Calculated properties

[r²SCAN] HfNiGe (space group F-43m): Hf-projected mean phonon frequency = 135 cm-1, Ni-projected mean phonon frequency = 224 cm-1, Ge-projected mean phonon frequency = 192 cm-1
[r2SCAN+rVV10 and r2SCAN] NaGaCl4 (space group P212121): 11 component of the elastic stiffness tensor in Voigt notation = 31.6 GPa, 12 component of the elastic stiffness tensor in Voigt notation = 11.4 GPa, 13 component of the elastic stiffness tensor in Voigt notation = 11.4 GPa, 22 component of the elastic stiffness tensor in Voigt notation = 29.0 GPa, 23 component of the elastic stiffness tensor in Voigt notation = 10.0 GPa, 33 component of the elastic stiffness tensor in Voigt notation = 24.2 GPa
[HSE06 + SOC] CaHfSiO5 (space group C2/c), electrons: maximum PF/τ at 300 K = 5.5 ×10¹⁰ W/(m K² s), maximum PF/τ at 600 K = 18 ×10¹⁰ W/(m K² s), maximum PF/τ at 900 K = 30 ×10¹⁰ W/(m K² s)
[r2SCAN + SOC] SrLuCuS3 (space group Cmcm), electrons: S at carrier concentration 1e+18 cm⁻³ and T = 900 K = -583 μV/K, S at carrier concentration 1e+19 cm⁻³ and T = 900 K = -385 μV/K, S at carrier concentration 1e+20 cm⁻³ and T = 900 K = -197 μV/K, S at carrier concentration 1e+21 cm⁻³ and T = 900 K = -62 μV/K
[r2SCAN + SOC] BaSrTi2O6 (space group I4mm), holes: S at carrier concentration 1e+18 cm⁻³ and T = 900 K = 794 μV/K, S at carrier concentration 1e+19 cm⁻³ and T = 900 K = 596 μV/K, S at carrier concentration 1e+20 cm⁻³ and T = 900 K = 399 μV/K, S at carrier concentration 1e+21 cm⁻³ and T = 900 K = 214 μV/K
[r²SCAN] BaTi6O13 (space group P-1): average on-site force constant of Ba = 74 N/m, average on-site force constant of Ti = 342 N/m, average on-site force constant of O = 208 N/m
[r²SCAN] orthorhombic SrPd intermetallic (space group Cmcm, #63) (remark: without LO-TO splitting): highest phonon wavenumber at q = 0 (without LO–TO splitting) = 143 cm-1
[r2SCAN + SOC] triclinic ordered AgCd0.5Zn1.5GaS4 (space group P1, #1), electrons: S at carrier concentration 1e+18 cm⁻³ and T = 900 K = -428 μV/K, S at carrier concentration 1e+19 cm⁻³ and T = 900 K = -236 μV/K, S at carrier concentration 1e+20 cm⁻³ and T = 900 K = -87 μV/K
[HSE06 + SOC] monoclinic tin vanadium oxide SnV4O12 (space group C2, #5), electrons (remark: The electrons are so heavy that they may hop rather than move in bands, which the calculation assumes): maximum PF/τ at 300 K = 8.8 ×10¹⁰ W/(m K² s), maximum PF/τ at 600 K = 9.5 ×10¹⁰ W/(m K² s), maximum PF/τ at 900 K = 10 ×10¹⁰ W/(m K² s)
[r2SCAN+U] trigonal CoCrTeO6 (space group P-31c, #163) (remark: has imaginary modes): lowest phonon frequency ω_min (imaginary shown as negative) = -217 cm-1
[r2SCAN+rVV10] SbSiTe3 (space group R-3), at 600 K: median vg of heat-carrying phonons along the κ_max direction = 1.3 km s⁻¹, median phonon scattering time for heat-carrying modes in the direction of best heat conduction = 9.1 ps
[r²SCAN] cubic Laves phase EuPt2: average volume per atom = 19.4 Å3/atom [observed: volume 19.25 Å³/atom (diffraction)]
[HSE06 + SOC] keutschite (AgCu2AsS4): intrinsic σ/τ at 600 K = 3e-05 ×10¹⁸ per Ω m s, intrinsic σ/τ at 900 K = 0.0035 ×10¹⁸ per Ω m s
[r²SCAN] tetragonal Sc2Ti2O5Se2 (space group I4/mmm, #139): high-frequency dielectric constant = 7.30, phonon contribution to the static permittivity = 21.2, refractive index n = 2.70, refractive index anisotropy (Δn) = 0.178, electronic zero-frequency reflectivity R(0) = 0.211, electronic dipole polarizability = 27.5 Å³ per formula unit
[r²SCAN] rhombohedral Ag2HfTeO6 (space group R3, #146): pressure shift rate of the highest-frequency vibrational mode = 3.0 cm-1/GPa, γi of the highest-frequency mode = 0.38, γ_min for phonon modes with ω ≥ 50 cm-1 = 0.18, modulus of volume elasticity = 87 GPa
[r²SCAN] orthorhombic copper zinc tin sulfide Cu2ZnSnS4 (space group Pmn21, #31): high-frequency dielectric constant = 8.80, phonon contribution to the static permittivity = 2.32, refractive index n = 2.97, refractive index anisotropy (Δn) = 0.175, electronic zero-frequency reflectivity R(0) = 0.246, electronic dipole polarizability = 27.4 Å³ per formula unit [observed: Cu2ZnSnS4 (I-4): electronic permittivity 6.95 (Sellmeier extrapolation to infinite wavelength, spectroscopic ellipsometry), refractive index 2.694 (at 1549.8 nm, 300 K, spectroscopic ellipsometry)]